First-principles data

formula, symmetry, case, functional, remark, calculated band gap [eV], measured
IrSnTe4, C2/m, P2/m order with 0% unlike pairs, HISS, -, 0.00, -
Fe2Ga2Te5, P-3m1, -, BEEF-vdW, not the ground state; doubtful: the cell isn't fully relaxed, 0.00, -
Al3MoRu2, P4/mmm, same cell size and shape as Ti3MoRu2, r²SCAN, -, 0.00, -
CO2, R-3c, -, HSE06+D3, -, 8.38, -
C12H14Ru, P212121, -, HISS, -, 4.41, -
Fe5RhCu2, I4/mmm, -, PBEsol+DMFT, -, 0.00, -
Lu3In5, Cmmm, same cell size and shape as Sc3In5, r²SCAN, -, 0.00, -
Co7In, Fm-3m, at 7.5 GPa, DFT-LDA, -, 0.00, -
YTaN2O, P4mm, at 10 GPa, HSE, -, 1.79, "YTaN2O (alloy, Pnma) at ambient pressure: band gap 2.1 eV (diffuse reflectance)"
Si2C3, C2/m, -1% axial strain in the [100] direction, GGA-PBEsol, -, 0.62, -
MoN, P63/mmc, biaxially strained by -0.5% in the (11-20) plane, HSE, -, 0.00, "unstrained MoN (hexagonal, ordered, P63mc): band gap 0 eV (a metal, no gap)"
Ba3Sr3Ir3Al2Ga, Cm, "+1.6% [010] uniaxial strain, lateral dimensions fixed", HSEsol, -, 0.00, -